DFT results

compound, space group, system, method, remark, result, observed
triclinic ZnIn3AsSe4, P1, -, "derived from AMSET without the carriers' screening of phonons (r2SCAN's bands fitted to HSE06's, with spin-orbit coupling), and from the phonons' Boltzmann equation (r2SCAN+rVV10)", -, "dimensionless figure of merit at 600 K, optimized over hole concentration, with the phonon thermal conductivity scaled from 300 K 0.248", -
Mg3SeS2, C2/c, temperature: 300, r²SCAN, -, "maximum directional lattice thermal conductivity at 300 K from the Boltzmann transport equation with r2SCAN 5.38 W/(m K); lattice contribution to the thermal conductivity at 300 K (directional average, single isotope per element, r2SCAN + BTE) 4.87 W/(m K); four-phonon contribution to the total scattering rate of heat-carrying phonons at 300 K (BTE, r2SCAN) 8.8 %; mean free path above which phonons carry half of the heat at 300 K (Boltzmann transport, r²SCAN) 38.2 nm; lattice contribution to the thermal conductivity along a at 300 K (Boltzmann transport, r2SCAN functional) 5.06 W/(m K); b-axis κ_l at T = 300 K obtained by solving the BTE with the r²SCAN functional 4.50 W/(m K)", -
trigonal ZnAl2, P-3m1, -, r²SCAN, -, calculated density 4.26 g/cm^3; decomposition energy (negative if stable) 26 meV atom⁻¹; cohesive energy 2.86 eV/atom; density of states at the Fermi energy 0.33 per eV per atom, -
ullmannite-type IrSbS, -, -, r²SCAN, -, average volume per atom 18.7 Å³ per atom, IrSbS (Pca21): volume = 18.23 Å³/atom (diffraction)
monoclinic Au2V2O7, C2/c, -, "Meep, on r2SCAN+U with the gap of HSE06", -, WGP extinction ratio at 365 nm 3.9 dB; WGP transmission T (λ = 365 nm) 82 %, -
Ag5Te3, I4/mcm, (111) surface, r2SCAN+rVV10, perhaps lowered by a distortion, surface formation energy 0.34 J/m², -
DyPSe4, P-1, -, HSE, 4f levels left out, theoretical band gap 2.32 eV, -
cubic Mg6SiO8, Fm-3m, -, r²SCAN, -, net magnetic moment μ 0.00 Bohr magnetons per atom, -
monoclinic UZr5C6, C2/m, (1 0 -1) slab, r²SCAN, -, surface formation energy 1.65 J/m², -
orthorhombic Cu2GeTe2Se, Cmc21, -, Boltzmann equation in r2SCAN, -, "proportion of κ_L due to wave-like phonon tunnelling at 300 K (Boltzmann equation, r2SCAN) 2.32 %; r2SCAN average phonon linewidth-to-frequency ratio at 300 K 1.6 %", -
MgCrVO4, Imma, -, r2SCAN+U, without LO-TO splitting, highest Γ-point phonon frequency 678 cm^-1, -
LaNi2In2, C2/m, -, "phonons alone in r2SCAN, at 300 K", -, electron MFP at 300 K from r²SCAN 6.5 nm, -
NbVO5, Pnma, -, r2SCAN+rVV10, -, ΔE_f -2.72 eV/atom, -
cubic K4GeSe4, P-43n, -, r2SCAN+rVV10, -, shear elastic modulus 10 GPa; Young's modulus of elasticity 27 GPa, -
NaPtGe3, I4mm, -, r²SCAN, -, net magnetic moment μ 0.00 Bohr magnetons per atom, -
orthorhombic SrSc2Te4, Pnma, -, HSE, -, theoretical smallest valence-to-conduction band separation at the same k-point 1.14 eV, -
tetragonal LiZr3In4, I4/mmm, spin-orbit: if heavy, isotropic Eliashberg theory in r2SCAN, -, "superconducting critical temperature T_c (isotropic Migdal–Eliashberg, r2SCAN, with any spin–orbit coupling correction) 0.0 K", -
CaGeSe2, R-3m, (10-14) surface, r2SCAN+rVV10, -, surface formation energy 0.41 J/m², -
cubic BiCu3Ni4O12, Im-3, -, r²SCAN, -, calculated density 7.35 g/cm^3; decomposition energy (negative if stable) 7 meV atom⁻¹; cohesive energy 4.28 eV/atom; density of states at the Fermi energy 0.17 per eV per atom, -
Zr2Co2In, P4/mbm, -, r²SCAN, -, shear elastic modulus 61 GPa; Young's modulus of elasticity 157 GPa, -
LiMg6Ga, Amm2, -, "r2SCAN, with independent particles", -, imaginary part of the film's refractive index at 365 nm 3.35; film RI at 365 nm 0.49, -
orthorhombic Hf3AlC, Cmcm, -, r²SCAN, -, imaginary part of the interband dielectric function averaged over 800–2500 nm 16.0; mean absorption cross section per unit volume of a small sphere in water at wavelengths from 700 to 1350 nm 7.0 μm² per μm³; mean absorption cross section per unit volume of a small sphere in water at wavelengths from 400 to 700 nm 15.9 μm² per μm³, -
orthorhombic K2BaCdP2, Pmc21, -, r²SCAN, -, net magnetic moment μ 0.00 Bohr magnetons per atom, -
ErWC2, Pnma, -, r²SCAN, -, "ω_p,mid/ω_p,max (principal values) 0.87; total solar absorptance of a smooth, flat surface 50 %; visible light transmission (VLT) at 10 nm film thickness 26 %; Q_LSP (−ε′/ε″) at 633 nm 0.00; 633 nm reflectivity 48 %; polarised reflectance contrast ΔR at 633 nm 9 points", -
Ti2PbC MAX phase, -, -, r²SCAN, -, calculated density 8.39 g/cm^3; decomposition energy (negative if stable) -33 meV atom⁻¹; cohesive energy 5.63 eV/atom; density of states at the Fermi energy 0.51 per eV per atom, density = 8.55 g/cm³ (theoretical density from lattice parameters)
triclinic Ag2CrF8, P-1, (1 1 0) slab, r²SCAN, -, surface formation energy 0.28 J/m², -
orthorhombic barium dichloride, -, -, r²SCAN, -, calculated density 3.89 g/cm^3; decomposition energy (negative if stable) -2870 meV atom⁻¹; cohesive energy 4.47 eV/atom, "density = 3.86 g/cm³ (orthorhombic, 298 K), cohesive energy = 312.1 kcal/mol, or 4.511 eV per atom (298 K)"
orthorhombic ZnInAsTe, Pmm2, (0 0 1) slab, r²SCAN, may be polar, surface formation energy 0.59 J/m², -
3C-SiC, F-43m, (100) surface, r²SCAN, may be polar, surface formation energy 3.57 J/m², SiC (phase not stated): mean surface energy = 2.8 J/m² (ceramic)
A15 V3Sb, -, (1 1 0) slab, r²SCAN, -, surface formation energy 2.31 J/m², -
rhombohedral Y2TeS, R3m, -, r2SCAN+rVV10, "only rough, in a semimetal", "ω_p,mid/ω_p,max (principal values) 1", -
MgHgTe2, R3m, -, r2SCANh, -, theoretical smallest valence-to-conduction band separation at the same k-point 1.07 eV; theoretical electronic band gap E_g with SOC included 0.80 eV; calculated density 5.80 g/cm^3; decomposition energy (negative if stable) 10 meV atom⁻¹, -